Calculated properties

- K2NiF4-type Sr2MnO4, +2% strain applied along the [110] axis: r2SCAN meta-GGA atomic volume 13.0 A^3/atom; vs measured: unstrained Sr2MnO4 (I4/mmm): volume 12.80 Å³/atom (diffraction)
- orthorhombic HgZn3Se2Te2 (Pmm2, orthorhombic): DFT (PBEsol) G_Hill 21.58 GPa, Young's modulus E in the Hill approximation 57.10 GPa, Poisson's ratio (Hill) 0.323, longitudinal sound velocity vl (polycrystalline) 3.619 km s⁻¹, polycrystalline shear wave velocity 1.850 km s⁻¹
- monoclinic Mn2CuAs2O8 (P21/c, monoclinic): PBE+U E_form -1.75 eV/atom
- cubic magnesium oxide (MgO) (Fm-3m, cubic): r2SCAN meta-GGA total (electronic + ionic) dielectric constant 9.7; vs measured: static permittivity 9.7 (298 K)
- tetragonal Ge5SnN8 (I-4, tetragonal): GLLB-SC average electron effective mass 0.20 m₀
- hexagonal MoSSe (P-6m2, hexagonal), applied [1-100]–[0001] shear of +4.5%: rev-vdW-DF2 energy relative to the unstrained structure 1.938 meV per atom, shear stress component 0.650 GPa
- tetragonal tin germanide SnGe3 (P-4m2, tetragonal): DFT-LDA atomic volume 24.5 A^3/atom
- cubic lanthanum cadmium sulfide La2CdS4 (Fd-3m, cubic): optB88-vdW frequency of the lowest Γ-point optical mode (negative values denote imaginary frequencies) 21.92 1/cm
- NiVAs2 (Pmn21): DFT (PBEsol) DOS within ~0.2 eV of EF 0.680 states/eV per atom, spin polarisation in the vicinity of the Fermi level -27.04 %, largest on-site spin moment 0.708 Bohr magnetons
- B2 MgAg (Pm-3m, cubic): DFT (PBEsol) DOS within ~0.2 eV of EF 0.288 states/eV per atom, mean carrier speed at the Fermi energy 12.60 10⁵ m/s
- cubic perovskite lanthanum cobaltite: AM05 (remark: doubtful) largest on-site spin moment 1.292 Bohr magnetons
- orthorhombic lanthanum titanium tantalum oxide LaTiTaO6 (Pna21, orthorhombic): TPSS (remark: doubtful) hole effective mass mh* harmonically averaged over directions 1.974 m₀
- β-copper pyrophosphate: DFT (PBE) net magnetic moment μ 0.17 Bohr magnetons per atom
- MnCoNi (P3m1), -3% biaxial strain in the (0001) plane: r2SCAN meta-GGA (remark: doubtful) net magnetic moment μ 1.48 Bohr magnetons per atom
- Ru3Co2Ni (P-3m1): vdW-DF-cx theoretical band-gap energy 0.00 eV
- Heusler TiAlRu2: DFT (PBEsol) frequency of the lowest Γ-point optical mode (negative values denote imaginary frequencies) 191.8 1/cm